## Au10 Pd1 W2 Zn3 (space group No. 38)
r2SCAN meta-GGA results
a-axis length: 5.930 Å
unit cell dimension b: 7.645 Å
c-axis lattice parameter: 11.64 Å
density ρ: 16.61 g cm⁻³
average nearest-neighbor distance: 2.773 Å
shortest bond length from Au to its first coordination sphere: 2.764 Å

## Ca1 La1 Se2 (space group No. 123), -0.75% (001) biaxial strain
r2SCAN meta-GGA results
a-axis length: 4.233 Å
c-axis lattice parameter: 6.055 Å
density ρ: 5.157 g cm⁻³
average nearest-neighbor distance: 2.993 Å
shortest bond length from Ca to its first coordination sphere: 2.993 Å
distance from Ca to its farthest first-shell neighbor: 3.027 Å

## Sn2SiGe5C2 (space group Cm), +2% biaxial strain in the (001) plane
r2SCAN meta-GGA results
a-axis length: 12.76 Å
unit cell dimension b: 3.849 Å
c-axis lattice parameter: 9.450 Å
density ρ: 5.385 g cm⁻³
average nearest-neighbor distance: 2.229 Å
shortest bond length from Sn to its first coordination sphere: 2.269 Å

## V2MoO6 (space group P-31m), +2.4% biaxial strain in the (0001) plane
r2SCAN meta-GGA results
a-axis length: 4.978 Å
c-axis lattice parameter: 4.326 Å
density ρ: 5.255 g cm⁻³
average nearest-neighbor distance: 1.973 Å
shortest bond length from Mo to its first coordination sphere: 1.980 Å
distance from Mo to its farthest first-shell neighbor: 1.980 Å

## scheelite SrWO4
r2SCAN meta-GGA results
a-axis length: 5.446 Å
c-axis lattice parameter: 11.94 Å
density ρ: 6.294 g cm⁻³
average nearest-neighbor distance: 1.927 Å
shortest bond length from Sr to its first coordination sphere: 2.580 Å
distance from Sr to its farthest first-shell neighbor: 2.617 Å
measured: a = 5.417, c = 11.956 Å (scheelite, powder, XRD Rietveld refinement), density = 6.372 g/cm³ (tetragonal, X-ray)

## Hf2 Mo3 Nb1 (space group No. 166), +2% (0001) biaxial strain
r2SCAN meta-GGA results
a-axis length: 5.458 Å
c-axis lattice parameter: 13.09 Å
density ρ: 10.88 g cm⁻³
average nearest-neighbor distance: 2.845 Å
shortest bond length from Nb to its first coordination sphere: 2.691 Å
distance from Nb to its farthest first-shell neighbor: 2.691 Å

## NbW2S3Te2Se (space group Cm)
r2SCAN+D3(BJ) results
a-axis length: 13.24 Å
unit cell dimension b: 3.374 Å
c-axis lattice parameter: 10.22 Å
density ρ: 7.651 g cm⁻³
average nearest-neighbor distance: 2.486 Å
interaxial angle β in the conventional cell: 122.1 deg

## Ba1 Ho2 Ni2 O7 (space group No. 12)
PBE+U results
a-axis length: 5.548 Å
unit cell dimension b: 19.62 Å
c-axis lattice parameter: 5.455 Å
interaxial angle β in the conventional cell: 90.30 deg

## C12H18As2O5 (space group P1), at 1.5 GPa
rVV10 results
a-axis length: 4.479 Å
unit cell dimension b: 5.572 Å
c-axis lattice parameter: 13.69 Å
density ρ: 2.016 g cm⁻³
average nearest-neighbor distance: 1.120 Å
As-site bond distance averaged over the first neighbor shell: 1.679 Å

## Bi4 Pb3 (space group No. 215), 2 GPa
r2SCAN meta-GGA results
a-axis length: 6.398 Å
density ρ: 9.242 g cm⁻³
average nearest-neighbor distance: 2.988 Å
avg. NN distance at the Pb site (4 neighbors): 2.988 Å

## Ag4 Br8 Cd1 Hg1 (space group No. 38)
r2SCAN meta-GGA results
a-axis length: 8.596 Å
unit cell dimension b: 8.603 Å
c-axis lattice parameter: 12.15 Å
density ρ: 5.115 g cm⁻³
average nearest-neighbor distance: 2.662 Å

## C4H10N2O4 (space group No. 19), 2 GPa
r2SCAN+D3(BJ) results
a-axis length: 5.447 Å
unit cell dimension b: 9.544 Å
c-axis lattice parameter: 11.19 Å
density ρ: 1.714 g cm⁻³
average nearest-neighbor distance: 1.091 Å
shortest bond length from C to its first coordination sphere: 1.090 Å
measured: C4H10N2O4 (P212121): a = 5.593, b = 9.827, c = 11.808 Å (diffraction, on the paper's own axes)